First-principles data

Al3Ru2 [I4/mmm, no. 139], -1.5% isotropic strain within the (110) plane
functional: r²SCAN
V/N: 13.2 Å^3/atom

ordered AlTeBr0.25Cl0.25I0.5 [P1, no. 1]
functional: PET-MAD-S 1.6+D3(BJ) (machine-learned potential)
GH: 6.64 GPa
polycrystalline Young's modulus (Hill): 16.82 GPa
Γ-point frequency of the computational cell's topmost phonon branch: 512.6 cm-1
ΔE_mix vs. Cm Al2Te2ClI and Cm Al2Te2BrI: 0.346 meV atom⁻¹
ν (Hill average): 0.268

Au2AsPO8 [C2, no. 5]
functional: PBEsol
bulk modulus B: 28 GPa

ordered W0.375Mo0.625 [P4/mmm, no. 123]
functional: MACE-MPA-0 (machine-learned potential)
lowest q = 0 optical phonon frequency ν_opt (minus sign if imaginary): 69.01 cm-1

Rh2NbTi5 [P-4m2, no. 115]
functional: PET-OMAD-S (machine-learned potential)
lowest q = 0 optical phonon frequency ν_opt (minus sign if imaginary): 129.7 cm-1

beta-BeO, -0.5% [001] uniaxial strain
functional: PBEsol
V/N: 7.1 Å^3/atom
lab value: unstrained BeO (P42/mnm): volume 6.97 Å³/atom (diffraction)

Al6CuAg [Fm-3m, no. 225]
functional: r²SCAN
remark: doubtful
electronic density of states near the Fermi level (within about 0.2 eV): 0.397 states/eV per atom

L12 GaFe3, +4.5% shear deformation between [001] and [110]
functional: HSE06
electronic density of states near the Fermi level (within about 0.2 eV): 0.432 states/eV per atom
spin polarization near EF: -41.08 %
maximum spin magnetic moment on a single atom: 3.000 Bohr magnetons
elastic strain energy: -2.270 meV atom⁻¹
shear stress: 2.184 GPa
lab value: unstrained GaFe3 (Fm-3m): ordered moment 2.5 μB (for Fe)

ordered Cd0.2Zn0.8O [R3m, no. 160], (0001)-plane biaxial strain: +3%, cell clamped out of plane
functional: r²SCAN
remark: without LO-TO splitting
highest phonon wavenumber at q = 0 (without LO–TO splitting): 542 cm-1

PtTa [Pmma, no. 51]
functional: OFR2
electronic density of states near the Fermi level (within about 0.2 eV): 0.805 states/eV per atom
average electron speed at the Fermi level: 3.951 10⁵ m/s

Zn2CdSe2Te [Cmc2_1, no. 36]
functional: PBEsol
S-wave velocity of the polycrystalline material: 1.949 km s⁻¹
Debye temperature (elastic): 220.0 K

ordered Sr0.2Ca0.8O [C2/m, no. 12], +1.6% isotropic strain within the (001) plane
functional: r²SCAN+D4
average high-frequency dielectric constant: 3.518
static refractive index n(0) averaged over directions: 1.876

GaAs [Cmc2_1, no. 36]
functional: PET-OMAD-S (machine-learned potential)
V/N: 22.7 Å^3/atom
lab value: GaAs (F-43m): volume 22.59 Å³/atom (diffraction)

CaB2HfO6 [R-3c, no. 167]
functional: HSE06
E_f: -3.07 eV per atom

VTl3Se4 [I-43m, no. 217], (111)-plane biaxial strain: +4.5%, cell clamped out of plane
functional: HSE06
calculated min. direct gap: 2.409 eV

Al3InSnO8 [Cm]
functional: HSE06
remark: doubtful: it includes the strain energy of another functional's geometry
ΔE_mix vs. C2/m In4SnO8 and C2/m Al4SnO8: 16.45 meV atom⁻¹

Ga2AgTi [P4/mmm, no. 123]
functional: PBEsol
V/N: 15.6 Å^3/atom

AlSi5Mo2Ru4 [I4/mmm, no. 139]
functional: PBEsol
C33: 406.2 GPa
C44: 100.8 GPa
ν (Hill average): 0.321
polycrystalline longitudinal sound velocity: 6.863 km s⁻¹
S-wave velocity of the polycrystalline material: 3.525 km s⁻¹
Debye temperature (elastic): 501.6 K

AlInS3 [C2/m, no. 12]
functional: r²SCAN+D3(BJ)
E_f: -0.99 eV per atom

AuLaNaSb [F-43m, no. 216]
functional: PET-OMat-S (machine-learned potential)
bulk modulus B: 46 GPa

ordered AlP0.5As0.5 [P3m1, no. 156], +2.4% isotropic strain within the (0001) plane
functional: PBEsol
elastic strain energy: 12.90 meV atom⁻¹
direction-averaged in-plane stress σip (positive for tension): 3.873 GPa

Y2NiGeO6 [R-3, no. 148]
functional: PBEsol
lowest q = 0 optical phonon frequency ν_opt (minus sign if imaginary): 41.89 cm-1

ordered Mg0.5Cd0.5S [P4/mmm, no. 123], fixed MgCdSe2 cell
functional: PET-OMAD-S (machine-learned potential)
lowest q = 0 optical phonon frequency ν_opt (minus sign if imaginary): 61.26 cm-1

IrSi2 [I4/mcm, no. 140]
functional: r²SCAN
calculated electronic band gap: 0.00 eV

ordered Hf2.5Zr0.5C [C2/m, no. 12]
functional: optB88-vdW
remark: doubtful: it includes the strain energy of another functional's geometry
ΔE_mix vs. Immm Zr3C and Immm Hf3C: 4.396 meV atom⁻¹

AgAuHf [I4mm, no. 107]
functional: HSE06
electronic density of states near the Fermi level (within about 0.2 eV): 0.301 states/eV per atom
average electron speed at the Fermi level: 2.533 10⁵ m/s

Ga2TeS [P63mc], +1.6% biaxial strain in the (0001) plane
functional: HSE06+D3
calculated min. direct gap: 1.449 eV
elastic strain energy: 4.910 meV atom⁻¹
direction-averaged in-plane stress σip (positive for tension): 1.602 GPa

AlCuRh2 [P4/mmm, no. 123]
functional: HSE06
remark: doubtful: it includes the strain energy of another functional's geometry
E_f: -0.66 eV per atom

CdCa4SrSe6 [C2/m, no. 12], -1.2% isotropic strain within the (010) plane
functional: r²SCAN0
calculated electronic band gap: 3.96 eV

Al3RhRu3Ta [Amm2, no. 38]
functional: PBEsol
remark: without LO-TO splitting
highest phonon wavenumber at q = 0 (without LO–TO splitting): 340 cm-1

AgCu [P-6m2, no. 187]
functional: BEEF-vdW
basal-plane ρλ: 7.801 10⁻¹⁶ Ω m²
ρλ product along [001]: 8.655 10⁻¹⁶ Ω m²

Ca2SnSe2S [Imm2]
functional: PBEsol
bulk modulus B: 55 GPa